DFT results

1. CuGa₃As₂Se₂ (No. 115), at 1.5 GPa: PET-MAD-S 1.6 (machine-learned potential) lowest zone-centre optic mode frequency (negative when imaginary) 57.51 cm-1
2. Ga₃AlN₄ (No. 156): DFT-LDA calculated lowest direct band-gap energy E_dir 2.522 eV [experiment: Ga3AlN4 (alloy, P63mc): band gap 3.95 eV (film, 106 nm, 300 K, spectroscopic ellipsometry)]
3. lithium strontium orthosilicate (Li₂SrSiO₄) (No. 121): MS2 cell volume per atom 11.1 Å³ per atom
4. La2AgCd3 (P-6m2): DFT (PBEsol) cell volume per atom 24.6 Å³ per atom
5. FrMnCl₃ (No. 194): DFT (PBEsol) (remark: not the ground state) modulus of rigidity (Hill average) 7.39 GPa, isotropic Young's modulus in the Voigt–Reuss–Hill (VRH) scheme 19.23 GPa, elastic constant C11 27.23 GPa, elastic constant C12 10.16 GPa, elastic constant C13 6.02 GPa, elastic constant C33 48.09 GPa
6. NaGaSTe (No. 9): HSE06 hybrid DFT calculated lowest direct band-gap energy E_dir 2.943 eV
7. Hg₅SeTe₄ (No. 119): Stillinger-Weber (force field) cell volume per atom 32.5 Å³ per atom
8. In3Ga2Al2Sb7 (R3m): r2SCAN meta-GGA cell volume per atom 31.7 Å³ per atom
9. SrMgIrGa (No. 160): DFT (PBEsol) cell volume per atom 23.1 Å³ per atom
10. NbNiGe (I4/mmm): PBEsol+DMFT calculated band gap 0.00 eV
11. NbTa₂Mo₅ (No. 139): MS-PBEl calculated band gap 0.00 eV
12. NaCd₂InSe₄ (No. 121): DFT (PBEsol) (remark: doubtful) mean clamped-ion dielectric constant 6.631, zero-frequency electronic refractive index (directional average) 2.575
13. SbAlPAs (No. 115): DFT-LDA (remark: without LO-TO splitting) highest-frequency Γ mode without LO–TO splitting 398 cm-1
14. Sr4CaS5 (I4/mmm): HSE06 hybrid DFT calculated band gap 3.44 eV
15. Be₂Zn₃S₂Se₃ (No. 160): SOGGA direction-averaged hole mass m_h (harmonic mean) 0.346 m_e
16. CsAgPo (No. 129): r2SCAN meta-GGA a-axis length 5.205 Å, cell length c 8.549 Å, D_calc 6.449 g/cm³, mean distance to the closest neighbouring atom 3.298 Å, mean nearest-neighbour (NN) distance of silver for a coordination number of 4 3.037 Å
17. Ga₅PBi₃Sb (No. 160): r2SCAN meta-GGA lowest zone-centre optic mode frequency (negative when imaginary) 27.00 cm-1
18. Hg₂Mg₃S₂Te₃ (No. 160): r2SCAN meta-GGA (remark: doubtful: the gap is so narrow that the bands may be crossed or inverted) calculated band gap 0.07 eV
19. TiIr₂Ga (No. 225): HSE06 hybrid DFT cell volume per atom 14.3 Å³ per atom
20. BeAl2SiP4 (I-42m): PET-OMat-S (machine-learned potential) bulk modulus K 85 GPa
21. Ni3Sn (P63/mmc), +2.4% uniaxial strain along [1-100], other dimensions held: MACE-MPA-0 (machine-learned potential) lowest zone-centre optic mode frequency (negative when imaginary) 87.22 cm-1
22. ZnNbF6 (P312), at 5 GPa: r2SCAN meta-GGA a-axis length 4.793 Å, cell length c 4.754 Å, D_calc 4.780 g/cm³, mean distance to the closest neighbouring atom 1.976 Å, shortest Nb–neighbor distance in the first coordination shell 1.973 Å, largest Nb–ligand distance in the first coordination shell 1.973 Å
23. AlBN₂ (No. 156), at 10 GPa: DFT (PBEsol) lowest zone-centre optic mode frequency (negative when imaginary) 299.9 cm-1, average κ_L at 300 K 62.99 W/m·K, in-plane (⊥ c) lattice thermal conductivity at 300 K 59.69 W/m·K, κ_L,c(300 K) 69.58 W/m·K, average κ_L at 300 K (isotopically pure) 63.95 W/m·K
24. aluminum niobate (AlNbO₄) (No. 13), -2% biaxial strain in the (100) plane: r2SCAN meta-GGA largest O–ligand distance in the first coordination shell 2.159 Å, perpendicular strain ε_⊥ along the (100) normal 1.798 %